TaSe2 (No. 166) was studied in r²SCAN+D4, where its compression modulus equals 38 GPa. Experiment gives TaSe2 (phase not stated) a bulk modulus of 44 GPa.
Within r²SCAN+U+rVV10, BiCu2O4 (No. 88) is found to have a compression modulus of 160 GPa.
Within r²SCAN+U, Ni7FeO8 (I4/mmm) is found to have a compression modulus of 208 GPa.
Ba10Au3I17 (No. 11) was studied in r²SCAN+rVV10, where its compression modulus equals 24 GPa.
Within r²SCAN+rVV10, ScBi (No. 194) is found to have a compression modulus of 65 GPa.
Within r²SCAN, BaPtSb (No. 109) is found to have a compression modulus of 68 GPa.
Hf2Pd4Pt9 (No. 87) was studied in r²SCAN, where its compression modulus equals 229 GPa.
Within r²SCAN, InHf4S8 (R3m) is found to have a compression modulus of 26 GPa.
Within r²SCAN, ZnUO4 (No. 74) is found to have a compression modulus of 114 GPa.
MgBe2Te3 (No. 9) was studied in r²SCAN+rVV10, where its compression modulus equals 51 GPa.
Ta11Se2S3 (No. 12) was studied in r²SCAN+rVV10, where its compression modulus equals 115 GPa.
olivine MgMnSiO4 was studied in r²SCAN+U, where its compression modulus equals 129 GPa.
Ti2OsAl (Fm-3m) was studied in r²SCAN, where its compression modulus equals 189 GPa.
Within r²SCAN+rVV10, Ce2MnN3 (No. 71) is found to have a compression modulus of 159 GPa.
Within r²SCAN+rVV10, Sr2YSe3 (No. 139) is found to have a compression modulus of 58 GPa.
ordered In0.5Al0.5P (No. 26) was studied in r²SCAN+rVV10, where its compression modulus equals 81 GPa.
Within r²SCAN, Cr2NbO3 (No. 123) is found to have a compression modulus of 214 GPa.
AcBi12Sc11O36 (P1) was studied in r²SCAN, where its compression modulus equals 87 GPa.
Within r²SCAN, K2MgSiO4 (Pca21) is found to have a compression modulus of 65 GPa.
NaLiCa2Mn2V4(PO4)6 (No. 1) was studied in r²SCAN+U, where its compression modulus equals 97 GPa.
NaTl2SbTe3 (P213) was studied in r²SCAN+rVV10, where its compression modulus equals 19 GPa.
Within r²SCAN, WP (No. 109) is found to have a compression modulus of 256 GPa.
Within r²SCAN, ScNb2AlB4 (No. 194) is found to have a compression modulus of 202 GPa.
Within r²SCAN+rVV10, BiGaS3 (P-3m1) is found to have a compression modulus of 36 GPa.
Within r²SCAN+rVV10, CsAsSeS5 (No. 62) is found to have a compression modulus of 14 GPa.
Sc3V11C12 (No. 148) was studied in r²SCAN, where its compression modulus equals 218 GPa.
Cd15PdTe15 (No. 7) was studied in r²SCAN, where its compression modulus equals 41 GPa.
CsV4O10 (No. 12) was studied in r²SCAN, where its compression modulus equals 66 GPa.
Ni2Sn5 (I4/mmm) was studied in r²SCAN, where its compression modulus equals 82 GPa.
Ta3Co3GaSiAs (P212121) was studied in r²SCAN, where its compression modulus equals 234 GPa.
Within r²SCAN, B2 PtAl is found to have a compression modulus of 205 GPa.
cubic perovskite CsCaF3 (Pm-3m) was studied in r²SCAN, where its compression modulus equals 55 GPa. Experimentally, CsCaF3 (Pm-3m) has a bulk modulus of 50.9 GPa (from measured elastic constants).